According to PET-OMAD-S (machine-learned potential), NiCu5 [C2/m] (+1% biaxial strain in the (001) plane) has a strain energy of 2.060 meV/atom and a half-trace of the in-plane stress tensor (compression negative) of 2.902 GPa.
According to LAK, ordered HfSi0.75Ge0.25 [Cmmm, #65] has an electronic density of states near the Fermi level (within about 0.2 eV) of 0.373 states/eV per atom.
According to DFT-LDA, TiNbAlC [P-3m1] (P-3m1 order with 17% unlike pairs) (remark: doubtful: it includes the strain energy of another functional's geometry) has a total energy minus that of the P-3m1 configuration in which 0% of pairs are unlike of -8.530 meV/atom.
According to HSE06@PBE, LiBaLaTeO6 [F-43m] has a calculated Eg^dir of 5.684 eV.
According to GGA-PBE, PbPt2S2Te [P-4m2, #115] ((100) in-plane biaxial strain of +0.8%) (remark: doubtful) has an electronic density of states near the Fermi level (within about 0.4 eV) of 0.280 states/eV per atom.
At the r²SCAN level, NbMoCu6 [P-6m2] (at 4 GPa) shows a calculated energy band gap of 0.0 eV.
According to GGA-PBE, La2Ni5Cu5 [Amm2, #38] has an electronic density of states near the Fermi level (within about 0.4 eV) of 0.553 states/eV per atom.
According to GGA-PBE, Co2FeAl [Fm-3m, #225] (ε_[001] = +0.5%, uniaxial) has a magnetic moment of 1.2 μ_B/atom. When unstrained Co2FeAl (Heusler, Fm-3m) is measured, the saturation moment per atom is 1.3 μB.
At the r²SCAN level, ThReB4 [Cmmm, #65] shows a volume per atom of 11 Å³/atom.
According to GGA-PBE, HfSi [P6_3/mmc, #194] (at 4.5 GPa) (remark: doubtful: the k-mesh, or the interpolation on it, may be too coarse) has an electronic density of states near the Fermi level (within about 0.2 eV) of 0.339 states/eV per atom and a Fermi velocity averaged over the Fermi surface of 4.574 10⁵ m/s.
According to r²SCAN, ScAl3O6 [Cm, #8] ((100) in-plane biaxial strain of +1.2%) has a volume per atom of 10 Å³/atom.
At the SevenNet-0 (machine-learned potential) level, rocksalt InN [Fm-3m, #225] (at 3 GPa) (remark: without LO-TO splitting) shows a highest Γ-point phonon frequency of 290 cm-1. Experimentally, InN (F-43m) has a highest zone-centre phonon of 457 cm⁻¹ (film, Raman scattering).
According to PET-OMat-S (machine-learned potential), ordered Zr0.25Ti0.75O2 [C222, #21] ((100) in-plane biaxial strain of +2.4%) has a strain energy of 8.480 meV/atom and a half-trace of the in-plane stress tensor (compression negative) of 4.508 GPa.
At the r²SCAN level, Ca2CoO3F [Cmme, #67] shows a largest on-site spin moment of 2.610 μB.
According to GGA-PBE, ordered Ga0.5Al0.5Sb [Pmn2_1, #31] has a mass per unit volume of 4.698 g cm⁻³, a mean nearest-neighbor separation of 2.690 Å, a unit cell dimension a of 4.401 Å, a cell length b of 8.806 Å, a lattice parameter c of 6.207 Å and a mean Sb-site bond distance (CN = 4) of 2.693 Å.
At the rev-vdW-DF2 level, PbNiCl4 [C2/m, #12] ((100) in-plane biaxial strain of -3%) shows a longest Ni bond length in the first coordination shell of 2.426 Å and a strain perpendicular to the (100) plane of 3.495 %.
At the GGA-PBEsol level, CoAg2Cu [Pmm2, #25] (at 9 GPa) shows a unit cell dimension a of 2.618 Å, a cell length b of 4.360 Å, a lattice parameter c of 4.630 Å, a mass per unit volume of 10.63 g cm⁻³, a mean nearest-neighbor separation of 2.584 Å and a shortest Co–neighbor distance in the first coordination shell of 2.589 Å.
At the DFT-LDA level, a freestanding sheet of BiNbSe4 (in-plane uniaxial ε = +0.75%, ⊥ shortest lattice translation) shows a unit cell dimension a of 3.669 Å, a cell length b of 6.907 Å, a mean nearest-neighbor separation of 2.612 Å, an out-of-plane distance between the outermost atoms of 3.187 Å, a shortest Bi–neighbor distance in the first coordination shell of 2.838 Å and a longest Bi bond length in the first coordination shell of 2.847 Å.
At the MACE-MPA-0 (machine-learned potential) level, BaSrMn2O6 [P-6m2, #187] (ε_[1-100] = +1.2%, uniaxial) (remark: not the ground state) shows a volume per atom of 14 Å³/atom.
At the PET-OMat-S+D3(BJ) (machine-learned potential) level, CsLiClBr [R3m, #160] shows an enthalpy of formation of -1.9 eV atom⁻¹.
According to PBE+D3(BJ), In2GaAlP4 [P1, #1] (ordered, space group Cm, 46% unlike pairs) has a volume per atom of 23 Å³/atom.
At the DFT-LDA level, InGaPAs [R3m, #160] shows a volume per atom of 24 Å³/atom.
At the GW (G0W0@LDA) level, NaCu3O2 [R-3m, #166] shows a calculated energy band gap of 2.5 eV.
According to GGA-PBEsol, Ta2O5 [Pmmn, #59] (ε_[001] = -0.5%, uniaxial) has a hole effective mass mh* harmonically averaged over directions of 2.147 m₀.